Computed values

Within PET-OMAD-S+D3(BJ) (machine-learned potential), BeMg2Zn2Te5 (R3m) (+2.4% uniaxial strain along [1-100]) is found to have a total energy per atom referenced to zero strain of 2.735 meV/atom and a uniaxial tensile stress (negative in compression) of 1.290 GPa.
Within DFT (r2SCAN), Mg2Sb2O7 (C2/m) is found to have a cell volume per atom of 13.6 Å^3/atom.
Within PBE0, scheelite-type YVO4 (+2% uniaxial strain along [001]) is found to have a theoretical minimum vertical band gap of 5.172 eV. In the lab, unstrained YVO4 (I41/amd) shows a band gap of 3.7 eV (host lattice of activated phosphor).
Within PET-MAD-S 1.6 (machine-learned potential), Nb4Mn (I4/m) (+2% biaxial strain in the (001) plane) is found to have a total energy per atom referenced to zero strain of 12.82 meV/atom and a ⟨σ_∥⟩ (tension positive) of 5.935 GPa.
Within SevenNet-l3i5 (machine-learned potential), MoPt (Pmma) (-0.8% biaxial strain in the (010) plane) is found to have a cell volume per atom of 15.3 Å^3/atom.
Within PET-OMat-S+D3(BJ) (machine-learned potential), Cs2CaO2 (P-3m1) is found to have a lowest zone-centre optic mode frequency (negative when imaginary) of 59.89 cm⁻¹.
CaBaTi2O6 (Amm2) was studied in LC-ωPBE, where its theoretical energy gap equals 8.94 eV.
ScCoNiB2 (I-4m2) (on the lattice of YCoNiB2) was studied in AM05, where its density of states N(E) averaged over approximately E_F ± 0.2 eV equals 0.467 states/eV per atom.
Within optPBE-vdW, SrAu2Si2 (I4/mmm) is found to have a heat of formation of -0.48 eV per atom.
GaAl3N4 (P-4m2) (+2% biaxial strain in the (100) plane) was studied in GW (G0W0 from r2SCAN), where its theoretical minimum vertical band gap equals 4.684 eV. In experiments on Al0.75Ga0.25N (alloy, wurtzite, P63mc), the band gap is 5.25 eV (film, 300 K, deep-UV photoluminescence).
Within DFT (LDA), Y2SSe2 (R-3m) (remark: without LO-TO splitting) is found to have a highest-frequency Γ mode without LO–TO splitting of 271 cm⁻¹.
Co2Si (Fm-3m) (-2% biaxial strain in the (001) plane) was studied in DFT-PBEsol, where its lowest zone-centre optic mode frequency (negative when imaginary) equals 235.7 cm⁻¹.